First-principles data

| crystal | symmetry | case | method | result | observed |
|---|---|---|---|---|---|
| tetragonal PtS | - | Cl-on-S substitution, -0.75% (001) epitaxial strain, dopant fraction 1/16 | DFT-PBEsol | lattice constant a 3.449 Å; unit-cell edge length c 6.147 Å; ⟨d⟩ from the doped site to its 4 NNs 2.386 Å; relative variation of the volume per atom 0.670 % | - |
| tetragonal TiTaO4 | I4_1md | Pb-on-Ti substitution, on 1 of 6 sublattice sites | DFT-PBE | lattice constant a 6.799 Å; unit-cell edge length c 6.218 Å; ⟨d⟩ from the doped site to its 6 NNs 2.369 Å; relative variation of the volume per atom 4.323 % | - |
| TiSiC2 | R3m | - | DFT-PBEsol | lattice constant a 3.170 Å; unit-cell edge length c 15.99 Å | - |
| cubic LuNiP | F-43m | - | DFT-PBEsol | lattice constant a 5.792 Å; crystal density 9.047 g/cm³; avg. NN distance rNN 2.508 Å; separation of the closest pair of atoms 2.508 Å | - |
| HgTiO2Cl2 | - | two-dimensional (2D) nanosheet | DFT-PBE | lattice constant a 3.420 Å; unit cell dimension b 3.753 Å; avg. NN distance rNN 2.191 Å; geometric thickness (center to center of the outermost atoms) 6.147 Å; average bond length from Hg to its 6 closest atoms 2.575 Å | - |
| linnaeite (Co3S4) | - | - | DFT (r2SCAN) | lattice constant a 9.255 Å; crystal density 5.112 g/cm³; avg. NN distance rNN 2.157 Å; average bond length from Co to its 4 closest atoms 2.206 Å | a = 9.401 Å (linnaeite, spinel type, 298 K, X-ray diffraction), density 4.8 g/cm³ (linnaeite) |
| monoclinic SiC | Cm | - | DFT-PBE | lattice constant a 10.99 Å; unit cell dimension b 2.805 Å; unit-cell edge length c 4.546 Å; crystal density 3.130 g/cm³; avg. NN distance rNN 1.753 Å; lattice angle β of the conventional cell 114.4 ° | SiC (hexagonal, P63mc): density 3.21 g/cm³ (293 K) |
| hexagonal ordered Ge0.75Si0.25 | P-6m2 | P-on-Ge substitution (site 1 of 3), on 1 of 24 sublattice sites | DFT (r2SCAN) | lattice constant a 3.950 Å; unit-cell edge length c 12.97 Å; ⟨d⟩ from the doped site to its 4 NNs 2.388 Å; relative variation of the volume per atom -0.590 % | - |
| monoclinic Ge2Si | C2/c | - | DFT (r2SCAN) | lattice constant a 6.844 Å; unit cell dimension b 11.86 Å; unit-cell edge length c 6.842 Å; crystal density 4.399 g/cm³; avg. NN distance rNN 2.391 Å; lattice angle β of the conventional cell 109.4 ° | - |
| trigonal TiSiO4 | P321 | - | DFT-PBEsol | lattice constant a 5.296 Å; unit-cell edge length c 9.268 Å | - |
| trigonal BaSr2Ti3O9 | P-3m1 | - | DFT-PBEsol | lattice constant a 5.543 Å; unit-cell edge length c 6.782 Å | - |
| cubic Ba2ZrTaO6 | Fm-3m | Sc-on-Zr substitution, on 1 of 4 sublattice sites | DFT-PBEsol | lattice constant a 8.261 Å; ⟨d⟩ from the doped site to its 6 NNs 2.126 Å; relative variation of the volume per atom -0.441 % | - |
| YScInN3 | Imm2 | Ge substituting for In, 1 in 5 | DFT-PBE | lattice constant a 3.337 Å; unit cell dimension b 4.699 Å; unit-cell edge length c 10.01 Å; ⟨d⟩ from the doped site to its 6 NNs 2.381 Å; relative variation of the volume per atom -0.282 % | - |
| rhombohedral Ti4CN3 | R-3m | B-on-C substitution, on 1 of 4 sublattice sites | DFT (r2SCAN) | lattice constant a 3.019 Å; unit-cell edge length c 29.66 Å; ⟨d⟩ from the doped site to its 6 NNs 2.157 Å; relative variation of the volume per atom 0.702 % | - |
| trigonal Ga3PAsSb | P3m1 | Zn-on-Ga substitution (next to 1 As and 3 Sb), on 1 of 12 sublattice sites | DFT (LDA) | lattice constant a 3.986 Å; unit-cell edge length c 9.971 Å; ⟨d⟩ from the doped site to its 4 NNs 2.480 Å; relative variation of the volume per atom -0.967 % | - |
| cubic BaSnO3 | Pm-3m | Nb substituting for Sn, 1 in 8 | DFT-PBEsol | lattice constant a 4.152 Å; ⟨d⟩ from the doped site to its 6 NNs 1.996 Å; relative variation of the volume per atom 1.234 % | - |
| cubic Ti4Co4SbAs3 | P-43m | - | DFT (r2SCAN) | lattice constant a 5.643 Å | - |
| Sm | P63/mmc | - | DFT-PBE | lattice constant a 3.815 Å; unit-cell edge length c 6.124 Å; crystal density 6.471 g/cm³; avg. NN distance rNN 3.772 Å; separation of the closest pair of atoms 3.772 Å | a = 3.619 Å (β), density 7.353 g/cm³ (β, hcp, 723 K, phase stabilised by impurities) |
| monoclinic Sc2AlN3 | P2/m | - | DFT-PBE | lattice constant a 5.400 Å; unit cell dimension b 3.106 Å; unit-cell edge length c 7.606 Å | - |
| trigonal Mg2CdZnTe4 | P3m1 | In-on-Zn substitution, on 1 of 4 sublattice sites | DFT-PBEsol | lattice constant a 4.544 Å; unit-cell edge length c 14.75 Å; ⟨d⟩ from the doped site to its 4 NNs 2.931 Å; relative variation of the volume per atom 2.289 % | - |
| tetragonal TaFePtNi | P4mm | - | DFT-PBE | lattice constant a 2.775 Å; unit-cell edge length c 7.349 Å | - |
| monoclinic In2AlN2As | Pm | Cd-on-Al substitution (site 1 of 2), on 1 of 4 sublattice sites | DFT-PBEsol | lattice constant a 6.529 Å; unit cell dimension b 3.517 Å; unit-cell edge length c 9.039 Å; ⟨d⟩ from the doped site to its 3 NNs 2.309 Å; relative variation of the volume per atom 2.174 % | - |
| tetragonal SnSi2Ge3 | I-4m2 | Sb-on-Sn substitution, on 1 of 5 sublattice sites | DFT-PBE | lattice constant a 4.113 Å; unit-cell edge length c 17.49 Å; ⟨d⟩ from the doped site to its 4 NNs 2.674 Å; relative variation of the volume per atom 0.943 % | - |
| GaAlAs2 | P1 | Sn substituting for Ga (site 1 of 3), 1 in 6 | DFT (LDA) | lattice constant a 4.022 Å; unit cell dimension b 6.550 Å; unit-cell edge length c 10.54 Å; ⟨d⟩ from the doped site to its 4 NNs 2.621 Å; relative variation of the volume per atom 2.748 % | - |
| orthorhombic Cd7HgSe6Te2 | Amm2 | I-on-Se substitution (site 4 of 4), on 1 of 12 sublattice sites | DFT-PBEsol | lattice constant a 4.429 Å; unit cell dimension b 17.62 Å; unit-cell edge length c 12.49 Å; ⟨d⟩ from the doped site to its 4 NNs 3.002 Å; relative variation of the volume per atom 2.838 % | - |
| HfTi3O8 | P2 | - | DFT (r2SCAN) | lattice constant a 4.640 Å; unit cell dimension b 5.566 Å; unit-cell edge length c 4.981 Å | - |
| monoclinic Sn2SiGe3 | Cm | - | DFT-PBEsol | lattice constant a 13.88 Å; unit cell dimension b 4.193 Å; unit-cell edge length c 5.929 Å; crystal density 5.140 g/cm³; avg. NN distance rNN 2.495 Å; lattice angle β of the conventional cell 115.2 ° | - |
| Ba2RuTaO6 | Fm-3m | Mo substituting for Ta, 1 in 4 | DFT-PBEsol | lattice constant a 8.031 Å; ⟨d⟩ from the doped site to its 6 NNs 1.968 Å; relative variation of the volume per atom -0.646 % | - |
| trigonal GeSi5 | P3m1 | - | DFT-PBE | lattice constant a 3.904 Å; unit-cell edge length c 9.557 Å | - |
| fcc Mg | - | Cu on a lattice site, on 1 of 27 sublattice sites | DFT-PBEsol | lattice constant a 4.445 Å; ⟨d⟩ from the doped site to its 12 NNs 3.062 Å; relative variation of the volume per atom -2.906 % | - |
| tetragonal Ba2CaWO6 | I4/m | - | DFT (LDA) | lattice constant a 5.830 Å; unit-cell edge length c 8.359 Å | a = 5.93, c = 8.397 Å (diffraction) |
| PbSi2 | P3m1 | - | DFT-PBE | lattice constant a 4.228 Å; unit-cell edge length c 10.44 Å; crystal density 5.410 g/cm³; avg. NN distance rNN 2.529 Å; separation of the closest pair of atoms 2.360 Å | - |